Calculations on a neutral vacant zirconium site (VZr) in ZrGeO4 in I4_1/a, tetragonal (cell size N_atoms = 24) with PBEsol yield an average nearest-neighbor outward relaxation at the defect site of 0.206 Å and a max. displacement of host atoms of 0.484 Å.

Calculations on ordered Ga0.4Al0.6P0.4As0.6 in Cm, monoclinic with MACE-MPA-0 (machine-learned potential) yield a formation energy from the elements of -0.5 eV per atom.

Calculations on a (11-20)-oriented ordered In0.6Al0.4P0.8As0.2 surface in R3m, rhombohedral (film 4.0 angstroms in thickness) with PBEsol+D3(BJ) yield a computed energy band gap of 1.9 eV.

With PBE0@PBE, we obtain for a neutral Se-on-Te antisite in Zn2SeTe in P-4m2 (32-atom cell) a computed width of the largest electronic gap close to EF of 2.569 eV and a computed E_LUMO − E_HOMO of 2.569 eV. Experiment gives undoped ZnSe0.5Te0.5 (alloy, F-43m) a band gap of 2.3 eV.

Calculations on a (11-20)-oriented delafossite AgInO2 surface (film 9.9 angstroms in thickness) with PBEsol yield a CBM depth below vacuum of 4.7 eV.

Calculations on a (100)-oriented ordered Mg0.2Zn0.8S surface in I-4, tetragonal (film 4.3 angstroms in thickness) with PBEsol yield an IP of 6.4 eV.

With PBEsol, we obtain for a nanosheet of ordered ZrS0.5SeTe0.5 a work function φ of 5.1 eV.

With PBE, we obtain for a (001)-oriented θ-Al2O3 surface in C2/m, monoclinic (film 22.0 angstroms in thickness) a γ_surf of 1.4 J/m2. In experiments on Al2O3 (phase not stated), the mean surface energy is 0.905 J/m² (face).

Calculations on a neutral vacant tellurium site (VTe) (site 5 of 6) in a sheet of Bi3SbTe6 (cell size N_atoms = 20) with HSE03 yield a computed width of the largest electronic gap close to EF of 0.591 eV and a computed E_LUMO − E_HOMO of 0.591 eV.

Calculations on MgPtZn in Imma, orthorhombic with PBEsol yield a unit-cell parameter a of 4.946 Å, a unit-cell parameter b of 5.481 Å, a c of 7.047 Å, a calculated density of 9.902 g/cc, a mean nearest-neighbour distance of 2.648 Å and an average distance from Mg to its 16 nearest neighbors of 3.048 Å.

With PBEsol, we obtain for Mg2SnSiO6 in R3 an average electronic part of the relative permittivity of 3.581, a directionally averaged long-wavelength refractive index of 1.892 and a birefringence (ne − no) of -0.107.

With PBEsol, we obtain for SnGe in F-43m a unit-cell parameter a of 6.112 Å, a calculated density of 5.567 g/cc, a mean nearest-neighbour distance of 2.646 Å and an average distance from Sn to its 4 nearest neighbors of 2.646 Å.

With TPSS, we obtain for tin on the antimony site (SnSb) (7-fold site) in Ir3Ge7-type Mo3Sb7 (1 out of 28) (remark: doubtful: it includes the strain energy of another functional's geometry) a substitution energy E_sub of 0.5 eV.

Calculations on silicon on the germanium site (SiGe) in MgGeN2 in P3m1, trigonal (1 out of 9) with PET-OMat-S (machine-learned potential) yield a substitution energy E_sub of -1.8 eV.

Calculations on aluminum on the titanium site (AlTi) in a sheet of TiS2 (25% Al doping) with PBEsol (remark: doubtful) yield an average DOS within approximately ±0.4 eV of the Fermi level of 0.240 states/eV per atom.

With PBE, we obtain for the (001) surface of rock-salt CaS in Fm-3m (5.6 Å film) (remark: doubtful: it includes the strain energy of another functional's geometry) a γ_surf of 0.4 J/m2.

Calculations on a (11-20)-oriented InGaS3 surface in R3c, rhombohedral (film 6.4 angstroms in thickness) with PBEsol yield a mean nearest-neighbour distance of 2.351 Å, a distance between the top and bottom atomic planes of the slab of 5.524 Å and a closest atom–atom distance of 2.248 Å.

Calculations on ScAlGa2O6 in R3 with SevenNet-l3i5 (machine-learned potential) yield a cell volume per atom of 10 A^3/atom.

With LDA, we obtain for BaCl2 in P-62m, hexagonal a computed energy band gap of 4.3 eV.

With PET-MAD-S 1.6+D3(BJ) (machine-learned potential), we obtain for rutile GeO2 in P42/mnm a cell volume per atom of 9 A^3/atom. In the lab, GeO2 (P42/mnm) shows a volume of 9.23 Å³/atom (diffraction).

Calculations on In2ClI in C2/m with LDA (VWN) yield a computed energy band gap of 1.0 eV.

Calculations on ZrMoS4 in Pmmn, orthorhombic with LDA yield an average DOS within approximately ±0.4 eV of the Fermi level of 0.579 states/eV per atom.

Calculations on a neutral gallium-on-phosphorus antisite defect (GaP) (site 3 of 5) in Ga6P5As in P3m1, trigonal (36-atom supercell, referenced to the pure elements) with LDA (remark: doubtful) yield a formation energy E_f of 2.4 eV.

Calculations on Ga substituting for Ge (next to 3 Ge and 1 Si) in Ge5SiC2 in P3m1 (1 in 20) with PBEsol yield an average DOS within approximately ±0.4 eV of the Fermi level of 0.154 states/eV per atom.